First-principles data

r²SCAN gives a (112) slab of AlPt5Si [P4/mmm, #123] a vacuum work function of 5.30 eV. r²SCAN+rVV10 gives AlGaAs2 [P63mc, #186] a theoretical density of 4.53 g/cc, an energy relative to the most stable decomposition products of 6 meV/atom and a cohesive energy Ec of 3.74 eV per atom. r²SCAN gives Ba2YTaO6 [Fm-3m] a B0 of 151 GPa. In the lab, it shows a bulk modulus of 157 GPa (powder, synchrotron X-ray diffraction in a diamond anvil cell). r²SCAN predicts that MnLa2O4 [I4/mmm, #139] (remark: the magnetic order is undecided) has a largest atom-resolved magnetic moment of 3.70 μ_B, a μ0M of 0.55 T, a magnitude of the spin polarisation P at the Fermi energy of 27 % and a lowest energy among non-FM spin configurations, referenced to FM of -0.1 meV per magnetic atom. r²SCAN gives WZnCaO5 [P21/c, #14] a magnetic moment per atom of 0.00 μB/atom. r²SCAN gives a (1-11) slab of Ti3Zn2O8 [P-1, #2] a surface energy σ of 1.07 J/m². r²SCAN predicts that a (31-1) slab of GaCu2S3 [Cc, #9] (remark: on the second side of (31−1), nearest to Ga and S) has a r2SCAN activation energy for dissociation of adsorbed H2O of 0.55 eV, a DFT-r2SCAN transition-state energy for bond cleavage in H2O of -0.39 eV and an EFS(H2O dissociation, adjacent fragments, r²SCAN) of -0.59 eV. r²SCAN gives Ca10Ti9H4O26 [Pm] a theoretical density of 3.69 g/cc, an energy relative to the most stable decomposition products of 40 meV/atom and a cohesive energy Ec of 6.06 eV per atom. r²SCAN predicts that ScFe4Mn4Y3O16 [P1, #1] has a formation energy per atom of -2.55 eV per atom. r²SCAN gives interstitial H (H_i) in Ta2Zr6C7 [Fm-3m, #225] a binding energy (BE) of one additional H atom of 0.82 eV, a ΔV_rel(H_i) of 0.1 Å^3 and a ΔM_tot of the cell on adding one H atom of 0.00 μ_B. r²SCAN predicts that Ta2Hf2Sr3N8 [C2/m, #12] has a volume of 14.3 A^3/atom. r²SCAN gives Zr2Se [P4/nmm, #129] a volume of 21.6 A^3/atom. In experiments on Zr2Se (Pnnm), the volume is 19.91 Å³/atom (diffraction). r²SCAN gives a (110) slab of MoZn3N4 [Pmn21, #31] a surface energy σ of 1.03 J/m². RPBE gives NbSc2N3 [I4/mmm, #139] (slab: large) a RPBE adsorption energy of O of 0.20 eV. r²SCAN gives Zn12Zr4H [C2/m, #12] a volume of 15.2 A^3/atom. r²SCAN+rVV10 gives KC4Bi2Se [P2/m, #10] a D(EF) of 0.09 per eV per atom. r²SCAN predicts that La4Si4O5N6 [P213, #198] has a volume of 14.8 A^3/atom. r²SCAN predicts that a (021) slab of GaYCaGeO6 [Pm, #6] has a surface energy σ of 1.39 J/m². r²SCAN gives Ir3Ag2Te9 [Cmcm, #63] a formation energy per atom of -0.10 eV per atom. HSE06 predicts that Ca3Ga2Te2O12 [P1] has a calculated Eg (direct) of 3.45 eV. r²SCAN gives LuNaO2 [R-3m, #166] a B0 of 98 GPa. r²SCAN gives K2Ba3HgAs2S2 [P-3m1] a formation energy per atom of -1.31 eV per atom. r²SCAN gives AuTaS3 [Cmcm] a volume of 18.6 A^3/atom. r²SCANh gives InZn8Cu15Si8Te16S16 [P1, #1] a volume of 22.3 A^3/atom. HSE06 gives GaFe3Ta2As [R3m, #160] a calculated energy band gap of 1.67 eV. r²SCAN gives a neutral Bi vacancy (V_Bi) in NaBiS2 (sodium bismuth disulfide) [R-3m, #166] a change in net magnetic moment per vacancy of 1 μ_B. r²SCAN gives BaCo2Ge2 [I4/mmm] a formation energy per atom of -0.33 eV per atom. r²SCAN gives GaNi6O8 [Fm-3m, #225] a theoretical density of 5.42 g/cc, an energy relative to the most stable decomposition products of 134 meV/atom, a cohesive energy Ec of 4.76 eV per atom and a D(EF) of 0.47 per eV per atom. r²SCAN gives BeMgS2 [I-42d, #122] a volume of 18.1 A^3/atom. r²SCAN gives GaAuO2 [R-3m, #166] a volume of 12.0 A^3/atom. r²SCAN predicts that the (112) surface of Ta4FeSi [P4/mcc] has a surface energy σ of 2.78 J/m². r²SCAN predicts that CsRb5BaBi4Zr4O18 [P3m1] has a magnetic moment per atom of 0.00 μB/atom.